AgNO2 (Imm2): calculated and measured properties

Formation energy
- calculated, rVV10: -0.214 eV/atom
- calculated, HSE06: -0.111 eV/atom
- calculated, HSE06+D3: -0.072 eV/atom
- calculated, r²SCAN: -0.15 eV/atom
- calculated, optB86b-vdW: -0.205 eV/atom
- calculated, PBEsol+D3: -0.286 eV/atom
- calculated, PBE+D3(BJ): -0.132 eV/atom
- calculated, r²SCAN+D3(BJ): -0.155 eV/atom
- calculated, r²SCAN+rVV10: -0.185 eV/atom
- measured: -45.2 kJ/mol, or -0.117 eV per atom (formation enthalpy, at 298 K)
- measured: -45.08 kJ/mol, or -0.1168 eV/atom (formation enthalpy, 298.15 K, evaluated value quoted from National Bureau of Standards Technical Note 270)
- measured: -44.4 kJ/mol, or -0.115 eV/atom (formation enthalpy, 298.15 K)
- measured: -44.36 kJ/mol, or -0.1149 eV/atom (formation enthalpy, 298.15 K)

Density
- calculated, r²SCAN: 4.76 g/cm³
- calculated, r²SCAN+rVV10: 4.99 g/cm³
- calculated, PBE+D3(BJ): 4.561 g/cm³
- calculated, PBEsol: 4.799 g/cm³
- calculated, HSE06+D3: 4.54 g/cm³
- calculated, optB86b-vdW: 4.74 g/cm³
- calculated, HSE06: 3.9 g/cm³
- calculated, r²SCAN+D3(BJ): 4.902 g/cm³
- measured: 4.5 g/cm³

Volume
- calculated, PET-MAD-S 1.6+D3(BJ) (machine-learned potential): 12.97 Å³/atom
- calculated, PBEsol: 13.31 Å³/atom
- calculated, PET-OMAD-S+D3(BJ) (machine-learned potential): 12.52 Å³/atom
- calculated, r²SCAN: 13.42 Å³/atom
- calculated, optB88-vdW: 13.43 Å³/atom
- calculated, r²SCAN+D4: 12.91 Å³/atom
- calculated, r²SCAN+rVV10: 12.8 Å³/atom
- calculated, HSE06+D3: 14.07 Å³/atom
- calculated, LDA: 12 Å³/atom
- calculated, r²SCAN+D3(BJ): 12.92 Å³/atom
- calculated, rVV10: 13.64 Å³/atom
- calculated, rev-vdW-DF2: 13.42 Å³/atom
- calculated, HSE06: 16.37 Å³/atom
- calculated, optB86b-vdW: 13.47 Å³/atom
- measured: 14.10 Å³/atom (diffraction)